First-principles data

Within PBE, TiGeO$_4$ (Pmn2$_1$) (cell parameters taken from SnGeO$_4$) (remark: without LO-TO splitting) is found to have a highest Γ-point phonon frequency of 716 cm-1. Within PET-MAD-S 1.6 (machine-learned potential), ZnGeN$_2$ (R3m) (remark: without LO-TO splitting) is found to have a highest Γ-point phonon frequency of 800 cm-1. Measurements on ZnGeN2 (Pna21) find a highest zone-centre phonon of 785.9 cm⁻¹ (single crystal, polarized micro-Raman). A sheet of Sb2SeTe2 was studied in LDA (remark: without LO-TO splitting), where its highest Γ-point phonon frequency equals 189 cm-1. Na$_3$BiO$_4$ (I$\bar{4}$2m) was studied in PBE (remark: without LO-TO splitting), where its highest Γ-point phonon frequency equals 596 cm-1. WSSe (P$\bar{3}$m1) (uniaxial strain ε = -1.2% along [1$\bar{1}$00]) was studied in PBE+D3(BJ) (remark: without LO-TO splitting), where its highest Γ-point phonon frequency equals 424 cm-1. In experiments on WSSe (Janus 2H-type monolayer, P3m1), the highest zone-centre phonon is 420 cm⁻¹ (monolayer, 298 K, Raman). Ca2MnVO6 (P4/mmm) was studied in SevenNet-0 (machine-learned potential) (remark: without LO-TO splitting), where its highest Γ-point phonon frequency equals 562 cm-1. Within PET-OMat-S (machine-learned potential), InLiTe (Pnma) (remark: without LO-TO splitting) is found to have a highest Γ-point phonon frequency of 277 cm-1. An isolated sheet of CaPb$_3$I$_8$ (under an in-plane biaxial strain of +3%) was studied in RPBE (remark: without LO-TO splitting), where its highest Γ-point phonon frequency equals 146 cm-1. Ta$_2$Ru$_2$IrCo$_3$ (C2/m) was studied in MACE-MPA-0 (machine-learned potential) (remark: without LO-TO splitting), where its highest Γ-point phonon frequency equals 236 cm-1. Within PBE, MgCuF3 (P2/m) (remark: without LO-TO splitting) is found to have a highest Γ-point phonon frequency of 584 cm-1. Within PBEsol, wurtzite BP (P6$_3$mc) (remark: without LO-TO splitting) is found to have a highest Γ-point phonon frequency of 808 cm-1. When BP (zinc blende, F-43m) is measured, the highest zone-centre phonon is 794 cm⁻¹ (300 K, Raman scattering). Zr$_2$Ti$_3$N$_5$ (C2/m) was studied in SevenNet-l3i5 (machine-learned potential) (remark: without LO-TO splitting), where its highest Γ-point phonon frequency equals 575 cm-1. Within GFN1-xTB (tight binding), SiGe$_3$ (P$\bar{4}$m2) (+3.6% equibiaxial strain in (001)) (remark: without LO-TO splitting) is found to have a highest Γ-point phonon frequency of 294 cm-1. Na$_4$BN$_2$Cl (P4/mmm) was studied in PBEsol (remark: without LO-TO splitting), where its highest Γ-point phonon frequency equals 1629 cm-1. Within PBE+D3(BJ), HfZrS$_2$Se$_2$ (Pm) (uniaxial strain ε = +0.8% along [010]) (remark: without LO-TO splitting) is found to have a highest Γ-point phonon frequency of 304 cm-1. Within PET-OMat-S (machine-learned potential), LuCuNBr (P3m1) (cell parameters taken from LuCuNI) (remark: without LO-TO splitting) is found to have a highest Γ-point phonon frequency of 575 cm-1.